## Pb2Sn2STe3 in P4mm
DFT (r2SCAN) results
atomic volume: 32.5 A^3/atom

## rhombohedral N in R-3c, under 2 GPa
DFT (LDA) results
computed Eg: 6.47 eV
observed: N2 (Pa-3): optical gap = 8.5 eV (film, 6 K, VUV absorption)

## rhombohedral Ti4AlC2N3 in R3m
PET-OMat-S (machine-learned potential) results
atomic volume: 9.7 A^3/atom

## MgTl2Se4 in P-42m
DFT (LDA) results
computed Eg: 0.20 eV

## trigonal Li3AcAs2 in P-3m1
DFT (r2SCAN) results
atomic volume: 20.5 A^3/atom

## HgCu5 in P-62m
hybrid DFT (HSE06) results
remark: without LO-TO splitting
ω_max(Γ): 202 cm-1

## tetragonal PtNi4 in I4/mmm
DFT (PBEsol) results
ρ: 12.46 g cm⁻³
mean nearest-neighbour distance: 2.466 Å
length of lattice vector a: 2.591 Å
unit-cell parameter c: 17.05 Å
mean bond length between the Pt site and its 12 nearest neighbours: 2.602 Å

## monoclinic TiNiAl6 in C2/m
DFT (r2SCAN) results
length of lattice vector a: 9.036 Å
b: 3.913 Å
unit-cell parameter c: 7.242 Å
ρ: 3.772 g cm⁻³
mean nearest-neighbour distance: 2.616 Å
angle between the a and c axes of the conventional cell: 112.6 °